DFT-PBEsol predicts that cubic NiPdCo4S8 (space group F-43m) has an energy of formation of -0.55 eV per atom.

DFT-HSE06 predicts that a neutral As vacancy in trigonal Al6As2PSb3 (space group P31m) (36-atom cell) (remark: doubtful) has a net spin moment of the cell of 1 μB.

DFT-PBE predicts that CdZnV2O7 (space group C2) has an energy of formation of -1.99 eV per atom.

AM05 gives tetragonal Pb3SeTe2 (110) (space group I4/mmm) (9.5 Å film) an electron affinity of 3.70 eV.

optB88-vdW gives a sheet of NbSe2 (space group R-3m) (4 layers) a cleavage energy of 0.43 J/m².

PBE+D3 gives trigonal ordered Ga0.75Al0.25As0.5Sb0.5 (11-20) (space group P3m1) (8.4 Å film) an ionization potential of 4.86 eV.

PW91 predicts that a neutral As antisite on the Sb site (next to 4 Ga) in orthorhombic Ga2AlAsSb2 (space group Imm2) (30-atom cell, from the pure elements) (remark: doubtful: it includes the strain energy of another functional's geometry) has a defect formation energy of -0.59 eV.

DFT (LDA) gives fluorite-type titanium dihydride a density of states within about 0.4 eV of the Fermi level of 0.473 states/eV per atom.

DFT-PBEsol gives orthorhombic Mn2Co (001) (space group Fmmm) (18.0 Å film) a surface energy of 3.28 J/m².

SevenNet-l3i5 (machine-learned potential) predicts that BaSrTiO4 (space group I4mm) has a lowest optical phonon at the zone centre (negative if imaginary) of -82.22 cm⁻¹.

MACE-MPA-0 (machine-learned potential) gives a neutral Pt vacancy in tetragonal FePt2Hg (space group P4/mmm) (32-atom cell, from the pure elements) a defect formation energy of 1.30 eV.

r2SCAN+rVV10 gives a neutral Ti vacancy in trigonal Ti3O (space group P-31c) (48-atom cell) a calculated gap between filled and empty levels of 0.000 eV.

DFT-PBE predicts that bcc tungsten (111) (7.4 Å film) has a work function of 4.27 eV. Experiment gives the (111) surface of W (Im-3m) a work function of 4.39 eV (single crystal, (111) face, Nichols data set).

DFT-r2SCAN predicts that a neutral Nb vacancy (site 2 of 3) in monoclinic ordered Ta0.25Nb0.75N (space group Cm) (24-atom cell) has a density of states within about 0.4 eV of the Fermi level of 0.200 states/eV per atom.

DFT-PBE gives the (110) surface of fluorite-type Al2Cu (space group Fm-3m) (12.2 Å film) (remark: doubtful: it includes the strain energy of another functional's geometry) a surface energy of 1.25 J/m².

DFT-PBEsol gives orthorhombic niobium(IV) carbide (space group Immm) a volume of 11.0 Å³ per atom. Experiment gives NbC (Fm-3m) a volume of 11.16 Å³/atom (diffraction).